DFT results

- FeCaSi2O6 (C2/c): HSE06+D3 bulk modulus 122 GPa; vs measured: bulk modulus = 120.4 GPa (Brillouin scattering)